Within hybrid DFT (HSE06), Ca2SnGeTe4 (Cmc21) is found to have a computed band gap Eg of 1.04 eV.

Ba2LaAsO6 (Fm-3m) was studied in DFT (r2SCAN), where its computed band gap Eg equals 4.53 eV.

Within r2SCAN+U+rVV10, MnBr2 (manganese(II) bromide) (Fd-3m) is found to have a computed band gap Eg of 3.64 eV. In the lab, MnBr2 (P-3m1) shows a band gap of 4.4 eV (film, 1 layer, 1.7 K, scanning tunnelling spectroscopy).

SrCdZnP2 (P21/m) was studied in DD-r2SCANH with spin-orbit coupling, where its computed band gap Eg equals 1.51 eV.

BaPtBr4 (I4/mcm) was studied in hybrid DFT (HSE06), where its computed band gap Eg equals 2.38 eV.

CsNbMoO6 (Ima2) was studied in hybrid DFT (HSE06), where its computed band gap Eg equals 4.02 eV.

MgTiF6 (magnesium hexafluorotitanate) (Fm-3m) was studied in DD-r2SCANH, where its computed band gap Eg equals 10.68 eV.

zinc-blende copper(I) iodide was studied in r2SCAN+rVV10, where its computed band gap Eg equals 1.68 eV. Experimentally, CuI (F-43m) has a band gap of 3.1 eV (γ, direct).

Within DFT (r2SCAN), Mo4C3 (P-6m2) is found to have a computed band gap Eg of 0.00 eV.

Within DFT (r2SCAN), LaAgSn (P63mc) is found to have a computed band gap Eg of 0.00 eV.

Be(CN)2 (P42nm) was studied in hybrid DFT (HSE06), where its computed band gap Eg equals 7.48 eV.

NaLiSc2O4 (R-3m) was studied in hybrid DFT (HSE06), where its computed band gap Eg equals 5.78 eV.

Within hybrid DFT (HSE06), AlSeCl (P21/c) is found to have a computed band gap Eg of 5.01 eV.

Within hybrid DFT (HSE06), In2P2S6 (R3) is found to have a computed band gap Eg of 1.43 eV.

Within DFT-PBE, ThSi2-type BaGe2 (I41/amd) is found to have a computed band gap Eg of 0.00 eV. In experiments on BaGe2 (orthorhombic, Pnma), the band gap is 1.0 eV.

BaNb2WSe6 (P-62m) (start: r²SCAN) was studied in GW (G₀W₀@r2SCAN), where its computed band gap Eg equals 1.56 eV.

Ge2SCl2 (Cmcm) (start: r²SCAN) was studied in GW (G₀W₀@r2SCAN), where its computed band gap Eg equals 1.70 eV.

RbTlP2Se6 (Imm2) was studied in hybrid DFT (HSE06), where its computed band gap Eg equals 1.57 eV.

Within hybrid DFT (HSE06), IO2F (iodyl fluoride) (Cc) is found to have a computed band gap Eg of 4.12 eV.

PbFCl-type calcium hydride chloride (P4/nmm) was studied in hybrid DFT (HSE06), where its computed band gap Eg equals 4.96 eV.

TlI5 (P-1) was studied in hybrid DFT (HSE06), where its computed band gap Eg equals 1.28 eV.

Within hybrid DFT (HSE06), α-selenium dioxide is found to have a computed band gap Eg of 5.06 eV.

Within DFT (r2SCAN), SrDyAlO4 (I4mm) (remark: 4f levels left out) is found to have a computed band gap Eg of 4.27 eV.

Within DFT (r2SCAN), Dy2OS2 (Pnma) (remark: 4f levels left out) is found to have a computed band gap Eg of 2.56 eV.